Calculated properties

RbAg2Cl3, (010) film, about 8 Å thick (on the ordered crystal's own axes), with Cu for the outermost Ag | HSE06 | calculated direct gap Eg,dir 2.354 eV
Mo1 Nb1 Se1 Te3 (#156), vanadium-for-Nb substitution, 1 in 4 | r2SCAN | DOS near EF (about ±0.4 eV) 0.281 states/eV per atom | spin polarization ratio near the Fermi energy -23.50 % | net spin magnetic moment per cell 3.449 Bohr magnetons | maximum site-projected spin moment 1.656 Bohr magnetons
Ga1 Rh2 V1 (#139) | r2SCAN | net spin moment 0.22 Bohr magnetons per atom
Au1 Cd1 Rb1 S2 (#54), neutral S monovacancy, 40-atom cell, from the pure elements | r2SCAN+D3(BJ) | E_form 2.28 eV
P1 Pd6 Sb2 (#189), (10-10) facet, 12.0 Å film | PBEsol | WF 4.67 eV
Cu1 Ga1 Pt4 (#12) | vdW-DF2 (remark: doubtful: it includes the strain energy of another functional's geometry) | formation enthalpy -0.08 eV/atom
Al1 Au2 Ca1 Ga1, film with its surfaces parallel to the (100) planes, about 8 Å thick | HSE06 | WF 3.93 eV
Cd1 Mg5 S6 (#12) | PBEsol | average volume per atom 17.8 A^3/atom
FrTl2Cl3 (I4/mmm) | rev-vdW-DF2 | effective mass of electrons 0.57 m_0
Cu3 In1 O2 (#72), neutral Cu monovacancy (site 1 of 2), 36-atom cell | r2SCAN | mean outward displacement of first-shell atoms from the defect site 0.031 angstrom | maximum host-atom displacement 0.818 angstrom
Au1 N1 Sr2 (#166) | PET-OMAD-S (machine-learned potential) | average volume per atom 23.3 A^3/atom; vs expt.: Au1 N1 Sr2 (Cmcm): volume 23.61 Å³/atom (diffraction)
Bi2 S1 Se1 Te1 (#6) | HSEsol | calculated electronic band gap 0.73 eV
Ag1 In5 S4 Se4 (#111), Zn-for-In substitution (next to 2 S and 2 Se), 1 in 10 | r2SCAN | calculated widest band gap in the vicinity of the Fermi level 0.739 eV | calculated energy gap between occupied and unoccupied states 0.000 eV
Au1 Ni1 Pd1 Zn3 (#139) | HSE06 | Debye temperature (elastic) 310.1 K
Ba1 Ir1 O3 (#15), Br-for-O substitution (site 5 of 5), 1 in 18 | HSEsol | DOS near EF (about ±0.4 eV) 0.367 states/eV per atom
Nb3 Ru1 (#63), (001) facet, 6.8 Å film | HSE06 | DOS near EF (about ±0.2 eV) 0.619 states/eV per atom
In1 V8 (#12) | r2SCAN | calculated electronic band gap 0.00 eV
Al1 Mg2 Zn2 (#127), (100) facet, 6.6 Å film | LDA (remark: doubtful) | DOS near EF (about ±0.2 eV) 0.464 states/eV per atom
Mo2 S6 Ti1 (#8) | TM | DOS near EF (about ±0.4 eV) 0.378 states/eV per atom
Ruddlesden-Popper Sr3Fe2O6 | r2SCAN (remark: not the ground state) | DOS near EF (about ±0.4 eV) 0.165 states/eV per atom | spin polarization ratio near the Fermi energy -50.41 % | maximum site-projected spin moment 3.730 Bohr magnetons
Pd6 Sc1 Sn2 (#189) | PBEsol | lowest optical-branch frequency at the BZ center (negative for an imaginary mode) 51.28 cm⁻¹
kesterite Cu2ZnSiS4 (I-4) | DD-RSH-CAM | calculated electronic band gap 3.66 eV; vs expt.: Cu2ZnSiS4 (α, orthorhombic): band gap 3.04 eV
Er1 Ge2 Mn2 (#139), (100) facet, 7.8 Å film | r2SCAN (remark: doubtful: the cell isn't fully relaxed) | WF 4.15 eV
Cr9 Mo2 W2 (#160) | r2SCAN | average volume per atom 12.9 A^3/atom
CaSn4Se6 (Cmm2), (100) surface, 8.7 Å film | HSE06 | WF 4.92 eV
O9 Sr3 Ta2 Ti1 (#164), N-for-O substitution (next to 2 Ta), 3.7% N | HSE06 | DOS near EF (about ±0.4 eV) 0.181 states/eV per atom
CaAsP2 (P-1) | HISS | calculated electronic band gap 0.67 eV
Pt13Ag3 (Amm2), neutral Ag vacancy (next to 2 Ag and 10 Pt), 32-atom cell, Pt-rich | PET-OMAD-S (machine-learned potential) | E_form 1.02 eV
Cu1 Ga2 Sc1 (#63) | HSE06 | DOS near EF (about ±0.4 eV) 0.309 states/eV per atom
ordered Hf0.5Zr0.5As0.5P0.5 (#186), Cl-for-P substitution, 1 in 8 | PBEsol | ΔE_sub 2.00 eV
Cd4Hg3S6Se (P1), Sb substituting for S (site 6 of 6), 1 in 12 | PBEsol (remark: doubtful) | net spin magnetic moment per cell 0.186 Bohr magnetons | maximum site-projected spin moment 0.038 Bohr magnetons
D019 Ti3Sn, Ga-for-Sn substitution, 1 in 6 | r2SCAN | DOS near EF (about ±0.4 eV) 1.048 states/eV per atom